Q: What does LDA give for a (100) slab of Br$_{2}$Cl$_{4}$Rb$_{2}$Ti (I4/mmm) (10.7 Å thick) (remark: doubtful: it includes the strain energy of another functional's geometry)?
A: The surface formation energy is 0.1 J/m2.

When undoped BaF4H2O2Te (Pmn21) is measured, the optical gap is 5.9 eV.
Task: estimate the HSE06 result for Te-site Bi in BaF$_{4}$H$_{2}$O$_{2}$Te (Pmn2$_{1}$) (site fraction 1/4).
Answer: calculated maximum bandgap in the neighbourhood of the Fermi energy 4.370 eV, calculated energy gap between occupied and unoccupied states 1.609 eV, M$_{tot}$ per cell 1 Bohr magnetons and largest local magnetic moment (spin contribution) 0.167 Bohr magnetons

Task: estimate the PBEsol result for a (010) slab of Ge$_{2}$SeSnTe$_{2}$ (Cm) (8.3 Å thick).
Answer: conduction band minimum below the vacuum level 4.2 eV

Task: estimate the PBEsol result for a (100) slab of Cd$_{2}$MgSSe$_{2}$ (Cmc2$_{1}$) (12.6 Å thick).
Answer: VBM depth below vacuum 6.2 eV

Q: What does LDA give for the (010) surface of Na5InO4 (Pmmn) (11.4 Å film) (remark: doubtful: it includes the strain energy of another functional's geometry)?
A: The surface formation energy is 0.8 J/m2.

Task: estimate the r²SCAN result for a neutral Fe-site vacancy in Fe$_{4}$Pt$_{5}$ (I4/mmm) (Pt-rich case, periodic cell with 27 atoms).
Answer: formation energy 0.8 eV

Task: estimate the PET-OMat-S (machine-learned potential) result for Mg-site Ag in MgPb$_{3}$S$_{4}$ (C2/m) (site fraction 1/6).
Answer: substitution energy E$_{sub}$ 2.5 eV

Task: estimate the HSE06 result for a (110) slab of CoGeRuTi (F-43m) (8.4 Å thick) (remark: doubtful).
Answer: workfunction 4.1 eV

Task: estimate the LDA (VWN) result for a (010) slab of MoNb$_{5}$ (Cmmm) (13.7 Å thick) (remark: doubtful: it includes the strain energy of another functional's geometry).
Answer: surface formation energy 2.5 J/m2

Task: estimate the PBEsol+DMFT result for Cr$_{2}$O$_{6}$Ti (P-31m).
Answer: highest long-lived on-site d-electron moment in the paramagnetic (PM) phase 1.863 Bohr magnetons, max. d-shell μ$_{inst}$ 2.335 Bohr magnetons and mass enhancement m*/m 3.813

Task: estimate the PBEsol result for a (0001) slab of Co$_{4}$Fe$_{3}$Ge$_{2}$ (P-3m1) (7.4 Å thick).
Answer: N(E) within ~0.2 eV of E$_{F}$ 0.334 states/eV per atom, spin polarization near the Fermi level 21.17 % and largest local magnetic moment (spin contribution) 2.940 Bohr magnetons

Task: estimate the LDA result for a neutral Zn vacancy (site 3 of 4) in Mg3IrZn8 (Cm) (36-atom cell, from the pure elements) (remark: doubtful: it includes the strain energy of another functional's geometry).
Answer: formation energy 1.0 eV

Task: estimate the r²SCAN result for a neutral Au-site vacancy (site 1 of 4) in Ag$_{5}$Au$_{4}$InSn$_{2}$ (P3m1) (48 atoms per supercell, pure elements as reference).
Answer: formation energy 0.7 eV

Q: What does r²SCAN give for C substituting for N (site 2 of 4) in TaNb7N4 (P3m1) (1 in 16)?
A: The lattice constant a is 3.124 Å, the c lattice constant is 19.42 Å, the average bond length at the dopant site (6 nearest neighbors) is 2.174 Å and the lattice volume change on a per-atom basis is 0.187 %.

Task: estimate the r²SCAN result for a (101)-cut slab of PtV$_{8}$ (thickness ≈ 11 Å, indexed as {310} in the underlying cubic cell, Cr substituted for the outermost V) (remark: doubtful).
Answer: workfunction 3.7 eV

Task: estimate the HISS result for Al$_{2}$U (Fd-3m) (remark: doubtful: the cells may be in different spin or electronic states, so their differences needn't come from the stated change).
Answer: N(E) within ~0.4 eV of E$_{F}$ 0.332 states/eV per atom, spin polarization near the Fermi level -14.49 % and largest local magnetic moment (spin contribution) 2.527 Bohr magnetons

Task: estimate the PBEsol+DMFT result for the (110) surface of FePt4Pd (P4/mmm) (7.7 Å film).
Answer: highest long-lived on-site d-electron moment in the paramagnetic (PM) phase 2.931 Bohr magnetons and max. d-shell μ$_{inst}$ 3.068 Bohr magnetons

Task: estimate the SevenNet-l3i5 (machine-learned potential) result for a neutral Li interstitial in In4AlP4Sb (Imm2) (30-atom cell, from the pure elements).
Answer: formation energy -0.5 eV

Task: estimate the r²SCAN result for a neutral O interstitial in K3TiNb2O9 (P-3m1) (30-atom cell, from the pure elements).
Answer: formation energy 0.6 eV

Task: estimate the HSE06 result for P-site O (site 2 of 3) in Al$_{5}$GaP$_{6}$ (P31m) (site fraction 1/18).
Answer: calculated maximum bandgap in the neighbourhood of the Fermi energy 1.467 eV and calculated energy gap between occupied and unoccupied states 0.000 eV

Task: estimate the PBEsol result for a (010) slab of Pb$_{3}$S$_{2}$Se (P2$_{1}$/m) (12.0 Å thick).
Answer: VBM depth below vacuum 4.4 eV

Q: What does PBEsol give for Pt-site Co in moncheite (PtTe$_{2}$) (site fraction 1/9) (remark: doubtful: it relaxed to a cell whose proportions differ from the given one's by over 8%)?
A: The N(E) within ~0.4 eV of E$_{F}$ is 0.378 states/eV per atom.

Task: estimate the HSE12 result for the (110) surface of V3Mo2Rh (P4/mmm) (4.3 Å film).
Answer: calculated band-gap energy 0.0 eV

Task: estimate the HSE06 result for the (10-10) surface of Nb2V3Fe (P63/mmc) (12.9 Å film).
Answer: workfunction 4.2 eV

Task: estimate the PBEsol+DMFT result for GaHf$_{3}$Mn$_{3}$Sb$_{2}$ (P-62m).
Answer: highest long-lived on-site d-electron moment in the paramagnetic (PM) phase 2.970 Bohr magnetons and max. d-shell μ$_{inst}$ 3.272 Bohr magnetons

Q: What does r²SCAN give for Be substituting for B in Li2AlBS4 (I-4) (1 in 8)?
A: The substitution energy E$_{sub}$ is 0.3 eV.

Q: What does LDA give for a (100) slab of Al$_{3}$Co (P4$_{2}$/mnm) (15.5 Å thick) (remark: doubtful: it includes the strain energy of another functional's geometry)?
A: The surface formation energy is 2.2 J/m2.

Task: estimate the PBEsol result for scheelite-type GeO$_{4}$U.
Answer: calculated maximum bandgap in the neighbourhood of the Fermi energy 2.717 eV and calculated energy gap between occupied and unoccupied states 0.000 eV

Q: What does LDA give for a (110) slab of AgPd$_{2}$Sb (Fm-3m) (4.6 Å thick)?
A: The workfunction is 4.7 eV.

Q: What does LDA give for a (110) slab of Fe$_{4}$MgRh$_{5}$ (P4/mmm) (4.2 Å thick)?
A: The workfunction is 4.7 eV.

Task: estimate the HSE06+D3(BJ) result for S-site P (next to 1 Mo and 2 Ti) in Mo$_{2}$S$_{3}$Se$_{3}$Ti (Cm) (site fraction 1/9) (remark: doubtful: a missing or small moment may come from starting with too little spin, or none).
Answer: calculated energy gap between occupied and unoccupied states 0.000 eV

Q: What does MACE-MPA-0 (machine-learned potential) give for Sn substituting for Al in Ag2ZnAlTe4 (I-4) (1 in 4)?
A: The substitution energy E$_{sub}$ is 0.4 eV.